Computed values

| formula | space group | experiment | theory | modulus of rigidity [GPa] | Young's modulus [GPa] | Poisson's coefficient ν | mass density [g/cc] | B [GPa] | A^U |
|---|---|---|---|---|---|---|---|---|---|
| ScCuAl | P-62m | - | r2SCAN | 50.1 | 130 | 0.29 | 4.55 | 104 | 5.6 |
| ZrCoIn5 | P4/mmm | - | r2SCAN | 41.2 | 108 | 0.30 | 8.26 | 91.5 | 0.14 |
| dolomite-type SrSn(BO3)2 | - | - | r2SCAN | 52.7 | 138 | 0.31 | 4.51 | 110 | 1.7 |
| Sc6In2CN | Fm-3m | - | r2SCAN | 89.4 | 211 | 0.18 | 4.79 | 109 | 0.00 |
| SrIrO3 | Cmcm | SrIrO3 (Pnma): bulk modulus = 187.1 GPa | r2SCAN | 84.1 | 217 | 0.29 | 8.86 | 169 | 0.60 |
| Sr2Ca2Pd3 | C2/m | - | r2SCAN | 13.5 | 36.0 | 0.33 | 5.05 | 30.6 | 3.5 |
| Y2PdPt3Ga4 | P-4m2 | - | r2SCAN | 24.0 | 68.0 | 0.42 | 10.4 | 134 | 3.8 |
| Zr2MnSi2 | C2/m | - | r2SCAN | 94.5 | 230 | 0.22 | 5.80 | 134 | 0.22 |
| LiCrP2S6 | C2/c | - | r²SCAN+rVV10 | 17.5 | 42.8 | 0.22 | 2.55 | 20.9 | 3.5 |
| Cu4AuZn4 | I4/mmm | - | r2SCAN | 38.7 | 106 | 0.37 | 10 | 136 | 2.9 |
| Y8C3OS4 | R-3m | - | r2SCAN | 80.2 | 195 | 0.21 | 4.99 | 113 | 0.16 |
| Cs5FeO4 | P21/c | - | r²SCAN+U+rVV10 | 9.4 | 25.4 | 0.34 | 5.08 | 26.4 | 1.1 |
| Cs3Lu2Cl9 | R-3c | - | r²SCAN+rVV10 | 9.8 | 24.8 | 0.27 | 4.16 | 18.1 | 0.18 |
| Hg2SiF5 | Cm | - | r²SCAN+rVV10 | 6.3 | 17.4 | 0.37 | 6.27 | 17.3 | 7.0 |
| AgMnZrS4 | Imma | - | r2SCAN | 21.6 | 58.8 | 0.36 | 4.31 | 68.5 | 1.0 |
| Sr3MgSb2O9 | P-3m1 | - | r2SCAN | 95.9 | 236 | 0.23 | 5.87 | 145 | 0.02 |
| CaCu4Ga | P-6m2 | - | r2SCAN | 42.7 | 112 | 0.31 | 6.58 | 97.8 | 0.11 |
| Sr3Al3Ge2SbO14 | P321 | - | r2SCAN | 51.6 | 134 | 0.30 | 4.59 | 108 | 0.28 |
| Rb2USe3S | Immm | - | r²SCAN+rVV10 | 12.1 | 32.2 | 0.33 | 4.78 | 30.4 | 8.4 |
| MnAlSi | I4mm | - | r2SCAN | 154 | 363 | 0.18 | 5.13 | 188 | 0.50 |
| La2Ir | P-3m1 | - | r²SCAN+rVV10 | 11.2 | 29.5 | 0.32 | 7.55 | 22.3 | 4.0 |
| Ba2RhAuN | P4/mmm | - | r²SCAN+rVV10 | 31.1 | 81.1 | 0.30 | 7.99 | 64.1 | 2.4 |
| YSc2Au | Immm | - | r2SCAN | 40.0 | 100 | 0.25 | 6.47 | 66.1 | 0.21 |
| MoNi5Cu2 | I4/mmm | - | r2SCAN | 86.4 | 229 | 0.32 | 9.52 | 215 | 0.88 |